Crystal	Symmetry	Case	Functional	Remark	Result	expt.
SnTiPb2O6	Pmm2	(001) biaxial strain, ε = -0.75%	PBEsol	-	electron effective mass m* 0.62 mₑ	-
SnHfSe2Te2	Pm	-	r2SCAN+D3(BJ)	-	cell length a 6.617 Å; b lattice parameter 3.830 Å; length of lattice vector c 6.985 Å; crystal density 6.664 g/cc; mean NN distance 2.732 Å; conventional-cell β 90.53 degrees	-
AuCuAl4	I422	+2% uniaxial strain along [001]	MACE-MPA-0 (machine-learned potential)	-	volume 16.5 Å^3/atom	-
BiSb3Se3Te3	R3m	uniaxially strained by +1.6% along [100], zero transverse strain	PBE+D3	-	calculated Eg 0.18 eV	-
WSnO5	Pm	uniaxial strain ε = +1.2% along [001]	HSE06@PBE	-	calculated Eg 2.08 eV	-
VW3S8	Pmm2	uniaxially strained by +1.6% along [100], zero transverse strain	PBE+D3(BJ)	-	mean NN distance 2.383 Å; shortest V–neighbor distance in the first coordination shell 2.353 Å; maximum first-shell bond length around vanadium 2.362 Å	-
HfCe2O6	Immm	-	PBE	doubtful: it includes the strain energy of another functional's geometry	relative energy E_rel (reference: P-3m1 structure) 8.11 meV per atom	-
In2Ga3P5	R3m	-1.5% biaxial strain in the (0001) plane	PBEsol	-	hole effective mass (harmonic mean over directions) 0.198 mₑ; strain-induced change in total energy 5.218 meV per atom; mean in-plane stress σ∥ (positive = tensile) -2.538 GPa	-
ZnCa2O3	Immm	(001) biaxial strain, ε = +2.4%	PBEsol	-	volume 12.8 Å^3/atom	-
rutile molybdenum(IV) oxide	P42/mnm	uniaxial strain ε = -3% along [110]	LDA	-	DOS within ~0.2 eV of EF 0.654 states/eV per atom; spin polarization near the Fermi level 20.20 %; largest atomic spin magnetic moment 1.426 Bohr magnetons	-
Sc4YN5	I4/mmm	-	PET-OMat-S (machine-learned potential)	-	heat of formation -1.89 eV per atom	-
Zn4AgNi3	Cmmm	-	WC	doubtful: it includes the strain energy of another functional's geometry	heat of formation -0.19 eV per atom	-
Bi2O2Se (bismuth oxyselenide)	I4/mmm	+3.6% biaxial (110) strain at constant perpendicular cell length	vdW-DF-cx	-	calculated Eg 0.28 eV	-
La4S5O	Cm	(001) biaxial strain, ε = -2.4%	HSE06@PBE	-	calculated Eg 3.21 eV	-
Ru2PrSi2	I4/mmm	-	PBE	-	crystal density 7.681 g/cc; mean NN distance 2.555 Å; cell length a 4.207 Å; length of lattice vector c 9.750 Å; mean Ru-site bond distance (CN = 4) 2.389 Å	-
Cu2O	Pn-3m	-1.2% biaxial strain in the (001) plane	LDA	-	hole effective mass (harmonic mean over directions) 0.319 mₑ; strain-induced change in total energy 0.482 meV per atom; mean in-plane stress σ∥ (positive = tensile) -0.487 GPa	unstrained Cu2O (Pn-3m): hole mass = 0.7 m_e
W3Nb2C2N3	Pm	(010) biaxial strain, ε = +1%	LDA	-	DOS within ~0.2 eV of EF 0.174 states/eV per atom; mean in-plane stress σ∥ (positive = tensile) 8.143 GPa	-
Ti4Si3Ge	P2/m	-	PET-OMAD-S (machine-learned potential)	-	isotropic shear modulus μ (Hill approximation) 44.49 GPa; Young's modulus (Voigt–Reuss–Hill average) 119.5 GPa; Poisson's ratio νH in the Hill approximation 0.343; longitudinal wave speed cL in a polycrystal 6.098 km/s; speed of sound (shear waves, polycrystal) 2.983 km/s; θD^el 409.4 K	-
ZnSn2CuO4	P4mm	-	LDA	-	DOS within ~0.2 eV of EF 0.270 states/eV per atom	-
In2Ga5P7	R3m	+1.5% biaxial strain in the (0001) plane, other dimensions held	LDA	-	calculated Eg 0.42 eV	-
SnCdLi2	Fm-3m	-	PBEsol	-	DOS within ~0.2 eV of EF 0.327 states/eV per atom; ⟨vF⟩ 9.499 10⁵ m/s	-
beta-quartz GeO2	P6222	-	rigid-ion Morse (force field)	without LO-TO splitting	ω_max(Γ) 1048 cm-1	GeO2 (rutile-type, P42/mnm): highest zone-centre phonon = 873 cm⁻¹ (300 K, micro-Raman spectroscopy)
CdCl2 (cadmium dichloride)	-	2D form	r2SCAN	-	heat of formation -1.36 eV per atom	-
Sn4Cu3Au4Pd	C2/m	pressurized to 1.5 GPa	LDA	-	DOS within ~0.4 eV of EF 0.313 states/eV per atom	-
ZnCdMg2O4	C2/m	(100) biaxial strain, ε = +1%	PBEsol	-	strain-induced change in total energy 1.879 meV per atom; mean in-plane stress σ∥ (positive = tensile) 2.809 GPa	-
C (carbon)	Fd-3m	(001) biaxial strain, ε = -1.5%	GFN1-xTB (tight binding)	-	strain-induced change in total energy 9.675 meV per atom; mean in-plane stress σ∥ (positive = tensile) -18.96 GPa	-
NbW2Si6	C222	-	PBEsol	-	crystal density 8.518 g/cc; mean NN distance 2.543 Å; cell length a 4.671 Å; b lattice parameter 8.038 Å; length of lattice vector c 6.533 Å; mean Si-site bond distance (CN = 10) 2.635 Å	-
AlGa2Sb3	P3m1	-	HSE06@PBE	-	calculated lowest direct band-gap energy E_dir 0.905 eV	-
AlB7N8	Cm	+1% biaxial strain in the (001) plane	CHGNet 0.3.0 (machine-learned potential)	-	strain-induced change in total energy 2.262 meV per atom; mean in-plane stress σ∥ (positive = tensile) 5.555 GPa	-
orthorhombic barium dichloride	-	(100) biaxial strain, ε = +0.75%	PBEsol	-	maximum first-shell bond length around barium 3.561 Å; ε⊥ (normal to the (100) plane) -0.735 %	-
ε-titanium(II) hydride	I4/mmm	(001) biaxial strain, ε = +1.6%	PBEsol	-	volume 7.0 Å^3/atom	unstrained TiH2 (I4/mmm): volume = 7.25 Å³/atom (diffraction)
B2NP	P3m1	-	RPBE	-	bulk modulus K 204 GPa	-